| Compound | Symmetry | System | Functional | Remark | Result | experimental value |
|---|---|---|---|---|---|---|
| NaMnPd2O6 | C2/m | - | r²SCAN+U | - | cell volume per atom 13 Å³ per atom | - |
| CsNaBi2O4 | C2 | - | HSEsol | - | formation energy -1.3 eV atom⁻¹ | - |
| potassium metaborate | R-3c | - | DFT-HSE06 | - | calculated smallest direct band-gap energy Eg,dir 5.98 eV | - |
| Cs2AlBr5 | I4/mcm | - | r²SCAN+rVV10 | - | cell volume per atom 44 Å³ per atom | - |
| K2Cu2HfSe4 | C2/m | - | DFT-HSE06 | - | calculated smallest direct band-gap energy Eg,dir 0.66 eV | - |
| Li9Fe5O14 | P1 | double counting: following, kelvin: 600 | PBEsol+DMFT at 600 K, paramagnetic | - | paramagnetic bandgap Eg calculated with DMFT 0.5 eV; largest long-lived local moment along one axis in paramagnetic DMFT 4.6 μB; max. local √⟨m_z²⟩ (DMFT) 4.61 μB | - |
| Ba2Fe6O11 | R3 | - | PBE+U | - | largest atomic magnetic moment 3.86 μB; saturation magnetic polarisation Js 0.00 T; FM stabilisation energy against the most favourable competing order -357 meV per magnetic atom | - |
| Ba3NiO4 | R3c | - | r²SCAN+U | - | calculated E_gap 2.2 eV | - |
| K3AcBr6 | R3 | - | r²SCAN0 | - | calculated E_gap 6.8 eV | - |
| tolbachite (copper dichloride) | - | - | DFT-r2SCAN | - | density 3.25 g/cc; energy relative to the most stable decomposition products -152 meV/atom; cohesive energy Ec 2.92 eV atom⁻¹ | density 3.4 g/cm³ (tolbachite), cohesive energy 192.4 kcal/mol (298 K) |
| Ba2HfMoO6 | P4/mmm | - | r²SCAN+U | - | largest atomic magnetic moment 1.13 μB; saturation magnetic polarisation Js 0.00 T; FM stabilisation energy against the most favourable competing order -22.2 meV per magnetic atom | - |
| Be2MnO3 | Pca21 | - | r²SCAN+U+rVV10 | - | density 3.87 g/cc | - |
| HgF2 | Pnma | - | DFT-r2SCAN | - | cell volume per atom 13 Å³ per atom | HgF2 (Fm-3m): volume 14.17 Å³/atom (diffraction) |
| (S2Cl3)2(SO4) | C2 | - | PBE+D3 | - | density 2.13 g/cc | - |
| cobalt(I) chloride | Fm-3m | - | r²SCAN+rVV10 | - | cell volume per atom 15 Å³ per atom | - |
| ScFe2Ge2 | Pbcm | - | DFT-r2SCAN | - | calculated smallest direct band-gap energy Eg,dir 0.25 eV | - |
| LaHfN3 | Pmmn | - | DFT-HSE06 | - | formation energy -1.2 eV atom⁻¹ | - |
| AuGaTe2 | I-42d | - | DFT-r2SCAN | - | cell volume per atom 30 Å³ per atom | - |
| Ca2Cu7S8 | R-3m | NM calculation | DFT-r2SCAN | - | formation energy -0.7 eV atom⁻¹ | - |
| Fe3Ga2Ge3 | P-4n2 | - | DFT-HSE06 | - | calculated E_gap 0.3 eV | - |
| BaZn(CO3)2 | R-3c | - | DFT-PBE | - | cell volume per atom 13 Å³ per atom | - |
| TiCoGe | F-43m | - | DFT-r2SCAN | the magnetic order is undecided | net magnetic moment μ 0.3 μB per atom | - |
| EuY2O4 | Cmcm | - | DFT-r2SCAN | - | cell volume per atom 15 Å³ per atom | - |
| Cd4BeSe5 | I-4 | - | r²SCAN+rVV10 | - | cell volume per atom 26 Å³ per atom | - |
| anhydrous calcium sulfate | P42nm | - | DFT-r2SCAN | - | cell volume per atom 16 Å³ per atom | CaSO4 (Cmcm): volume 12.72 Å³/atom (diffraction) |
| K2LaIO6 | P-31c | - | DFT-r2SCAN | - | r2SCAN electronic dielectric constant 2.84 | - |
| LaOs | P63/mmc | - | r²SCAN+rVV10 | - | cell volume per atom 27 Å³ per atom | - |
| Mg3Ag4Sn5 | P-43m | - | DFT-PBE | - | bulk elastic modulus 55 GPa | - |
| Ba2GaF7 | C2/m | - | TASK | - | calculated direct–fundamental bandgap difference (TASK) 0.05 eV | - |
| Na2WTcO6 | P21/c | - | DFT-r2SCAN | - | calculated E_gap 0.0 eV | - |
| Sr4CuO5 | P21/m | - | DFT-r2SCAN | - | net magnetic moment μ 0.0 μB per atom | - |
| BeMn(BO3)2 | R-3 | - | r²SCAN+U | - | formation energy -2.3 eV atom⁻¹ | - |